Computed values

[PBEsol] Sn₂SiGe₃ [P3m1]: mean atomic volume = 26 Å3/atom
[PET-OMAD-S (machine-learned potential)] tungsten molybdenum oxide W₃MoO₁₂ [R3̄]: mean atomic volume = 13 Å3/atom
[MS2] ScGeSbTe₄ [Cmme]: mean atomic volume = 30 Å3/atom
[GFN1-xTB (tight binding)] aluminum gallium arsenide AlGa₃As₄ [Cc]: mean atomic volume = 23 Å3/atom
[MACE-MPA-0 (machine-learned potential)] Hf2CoNi3Si4 [C222], -3% uniaxial strain along [100]: mean atomic volume = 13 Å3/atom
[PBE] niobium tantalum silicide NbTaSi₂ [Pmm2], uniaxial strain ε = -2% along [001]: mean atomic volume = 16 Å3/atom
[SevenNet-l3i5 (machine-learned potential)] intermetallic LiZrNbCu [Pmm2] (remark: doubtful: it relaxed to a cell whose proportions differ from the given one's by over 8%): mean atomic volume = 17 Å3/atom
[LDA+U] pyrochlore In₂Mn₂O₇, spin polarisation off: mean atomic volume = 10 Å3/atom
[rev-vdW-DF2] In₃AlB₂N₆ [Amm2]: mean atomic volume = 15 Å3/atom
[PBEsol] niobium tantalum nitride Nb₄TaN₅ [P6̄m2], uniaxial strain ε = -1% along [0001]: mean atomic volume = 11 Å3/atom
[PET-OMAD-S (machine-learned potential)] intermetallic TiWAl₆ [P4/mmm], ε_biax = -2.4% in the (001) plane: mean atomic volume = 15 Å3/atom
[SevenNet-l3i5 (machine-learned potential)] strontium zirconium titanium oxide Sr₂ZrTiO₆ [P4mm]: mean atomic volume = 14 Å3/atom
[GFN1-xTB (tight binding)] Ga4Al3SbAs6 [R3m], at 1.5 GPa: mean atomic volume = 23 Å3/atom
[PBE+D3(BJ)] 1T-stannic sulfide: mean atomic volume = 23 Å3/atom
[PBE] Ta2MoOs [Fm-3m], -1.5% biaxial strain in the (001) plane: mean atomic volume = 16 Å3/atom
[PBE] LuSi₂NbO₈ [I4̄m2]: mean atomic volume = 11 Å3/atom
[PBEsol] Al3P2As [P3m1]: mean atomic volume = 21 Å3/atom
[MACE-MPA-0 (machine-learned potential)] titanium tungsten molybdenum silicide Ti₂WMoSi₄ [Pmm2] (remark: doubtful: it relaxed to a cell whose proportions differ from the given one's by over 8%): mean atomic volume = 14 Å3/atom
[r2SCAN] sodium gallium telluride NaGaTe₂ [I4/mcm], under 1 GPa: mean atomic volume = 28 Å3/atom
[Tersoff (force field)] 8H-carborundum, uniaxial strain ε = +0.8% along [11̄00]: mean atomic volume = 10 Å3/atom; vs measured: unstrained SiC (8-layer polytype, P63mc): volume 10.34 Å³/atom (diffraction)
[rev-vdW-DF2] Ti₄S₇Se [P3m1]: mean atomic volume = 19 Å3/atom
[WC] lead zirconium tantalum oxide Pb₂ZrTaO₆ [P4/mmm], ε_biax = -1.5% in the (001) plane: mean atomic volume = 14 Å3/atom
[WC] indium gallium aluminum phosphide In₂GaAl₂P₅ [Cm], ε_biax = -3% in the (010) plane: mean atomic volume = 22 Å3/atom
[MEAM (force field)] intermetallic MnCoNi₆ [P4/mmm], uniaxial strain ε = -0.5% along [001]: mean atomic volume = 11 Å3/atom
[PBE+D3(BJ)] chalcopyrite silver aluminium diselenide, ε_biax = +1.5% in the (110) plane: mean atomic volume = 25 Å3/atom; vs measured: unstrained AgAlSe2 (I-42d): volume 23.83 Å³/atom (diffraction)
[r2SCAN+rVV10] Sn3Si7 [R3m], -1.6% biaxial strain in the (0001) plane: mean atomic volume = 23 Å3/atom
[PBEsol] mercury indium aluminum telluride HgInAlTe₄ [I4̄]: mean atomic volume = 33 Å3/atom
[r2SCAN] hafnium zirconium nitride Hf₅ZrN₆ [P2/m], ε_biax = +1% in the (001) plane: mean atomic volume = 12 Å3/atom
[PBEsol] ScGaB₂N₄ [Amm2]: mean atomic volume = 9 Å3/atom
[PET-OMAD-S (machine-learned potential)] Pb₆S₃SeTe₂ [C2/m], ε_biax = +1% in the (100) plane: mean atomic volume = 29 Å3/atom
[CHGNet 0.3.0+D3(BJ) (machine-learned potential)] Ga₃Al₂As₃Sb₂ [I4̄m2], under 3 GPa: mean atomic volume = 24 Å3/atom
[PBEsol] BaMnAu2 [P4/mmm]: mean atomic volume = 22 Å3/atom